Calculated properties

tetragonal Rb2NiO2 (space group I4/mmm, #139) by GGA-PBE => maximum local magnetic moment 1.18 μ_B, saturation magnetisation μ_0M_s 0.00 T, lowest energy among non-FM spin configurations, referenced to FM -6 meV per magnetic atom
LiF (space group P-6m2) by HSE => formation enthalpy -3.03 eV atom⁻¹; vs experimental value: LiF (Fm-3m): formation enthalpy = -616 kJ/mol (298 K)
tetragonal Ni8As (space group I4/mmm, #139), spin-unpolarized by GGA-PBE => B0 195 GPa
tetragonal NaYbW2O8 (space group I-4, #82) by r²SCAN => density ρ 7.77 g/cm^3, energy above the convex hull of competing phases -23 meV/atom, E_coh 6.11 eV atom⁻¹
hexagonal Sm3Y3MoTe2 (space group P-62m, #189) by the Hubbard-I limit (on PBEsol, with multiplets scaled to measurement) => unoccupied 4f state energy measured from the Fermi energy 0.45 eV, lanthanide valence in the Hubbard-I approximation 3
tetragonal Ti2Nb3Ni4Ir11 (space group P4/mmm, #123) by r²SCAN => computed band gap Eg 0.00 eV
orthorhombic Mn2P3 (space group Pcca, #54) by r²SCAN => computed band gap Eg 0.00 eV
GdCu3Fe4O12 (space group Im-3) by r2SCAN+U => B0 210 GPa